compound; space group; system; functional; remark; result; experiment
cubic MoW; Pm-3m, #221; on the lattice of NbW; DFT (PBE); -; "DOS within ~0.2 eV of EF 0.565 states/eV per atom; G_Hill 110.2 GPa; E_VRH 282.6 GPa; c11 395.3 GPa; c12 126.0 GPa; c44 96.41 GPa"; -
orthorhombic BiCrO3 (bismuth chromite); Pnma, #62; -; DFT (r2SCAN); -; max. atomic spin moment ms 2.820 μ_B; BiCrO3 (monoclinic distorted perovskite, C2/c): ordered moment = 2.55 μB (powder, for Cr, neutron diffraction)
trigonal GaN2Sc; P3m1, #156; at 5 GPa; PET-OMat-S (machine-learned potential); -; "c44 55.27 GPa; Poisson's ratio (Voigt–Reuss–Hill average) 0.344; longitudinal wave speed cL in a polycrystal 7.194 km/s; transverse wave speed cT in a polycrystalline solid 3.509 km/s; ΘD (elastic) 501.7 K"; -
cubic lead zirconate; -; -; DFT (r2SCAN); -; volume per atom 14 Å3/atom; PbZrO3 (Pbam): volume = 14.27 Å³/atom (100 K, diffraction)
cubic CoSbS (cobalt antimony sulfide); P2_13, #198; -1.6% biaxial strain in the (001) plane; DFT (PBEsol); without LO-TO splitting; highest phonon wavenumber at q = 0 (without LO–TO splitting) 364 cm⁻¹; -
alpha-MnTe; P63/mmc; -; PW91; doubtful: so small a gap may close between the k-points; calculated bandgap 0.1 eV; band gap = 1.27 eV (NiAs type)
MgYAuPb; F-43m; -1% biaxial strain in the (001) plane; DFT (PBE); -; lowest zone-center optical phonon frequency (negative if imaginary) 49.79 cm⁻¹; -
SnSi2O6; C2; +1.2% biaxial strain in the (010) plane; DFT (PBE); -; volume per atom 15 Å3/atom; -